Task: estimate the MACE-MPA-0 (machine-learned potential) result for hexagonal N3 Ta2 W1 in P-62m, No. 189 (remark: without LO-TO splitting).
Answer: highest Γ-point phonon frequency 490 cm⁻¹

Task: estimate the DFT-PBEsol result for hexagonal La1 O3 Sc1 in P-6m2, No. 187 (remark: without LO-TO splitting).
Answer: highest Γ-point phonon frequency 649 cm⁻¹

Q: What does WC give for trigonal C2 Pt1 Rb2 in P-3m1, No. 164 (using the Cs$_2$PtC$_2$ cell parameters) (remark: without LO-TO splitting)?
A: The highest Γ-point phonon frequency is 1767 cm⁻¹.
Experimentally, unstrained C2 Pt1 Rb2 (P-3m1) has a highest zone-centre phonon of 1833 cm⁻¹ (powder, Raman).

Q: What does PET-OMAD-S (machine-learned potential) give for anti-CdCl2-type Cs$_2$O (at 3 GPa) (remark: without LO-TO splitting)?
A: The highest Γ-point phonon frequency is 293 cm⁻¹.

Task: estimate the DFT-PBEsol result for CsSn in Cmcm (remark: without LO-TO splitting).
Answer: highest Γ-point phonon frequency 145 cm⁻¹

Q: What does DFT-PBEsol give for tetragonal Ge1 Si1 W1 in I4mm, No. 107 (remark: without LO-TO splitting)?
A: The highest Γ-point phonon frequency is 370 cm⁻¹.

Task: estimate the PET-OMAD-S (machine-learned potential) result for fluorite CdF2 in Fm-3m (at 10 GPa) (remark: without LO-TO splitting).
Answer: highest Γ-point phonon frequency 345 cm⁻¹
Experiment gives CdF2 (Fm-3m) at ambient pressure a highest zone-centre phonon of 315 cm⁻¹ (300 K, Raman scattering).

Task: estimate the DFT (LDA) result for tetragonal C1 Hf1 N1 Ti1 in P4/mmm, No. 123 (remark: without LO-TO splitting).
Answer: highest Γ-point phonon frequency 666 cm⁻¹

Task: estimate the MACE-MPA-0 (machine-learned potential) result for orthorhombic Ga2 N4 Sc1 Y1 in Cmmm, No. 65 (remark: without LO-TO splitting).
Answer: highest Γ-point phonon frequency 645 cm⁻¹

Task: estimate the PET-OMAD-S (machine-learned potential) result for trigonal La1 O3 Y1 in P3m1, No. 156 (remark: without LO-TO splitting).
Answer: highest Γ-point phonon frequency 444 cm⁻¹

Task: estimate the DFT-PBEsol result for chalcopyrite LiAlTe$_2$ (remark: without LO-TO splitting).
Answer: highest Γ-point phonon frequency 336 cm⁻¹

Q: What does PET-OMAD-S (machine-learned potential) give for cubic Na2 O1 in Fm-3m, No. 225 (at 5 GPa) (remark: without LO-TO splitting)?
A: The highest Γ-point phonon frequency is 329 cm⁻¹.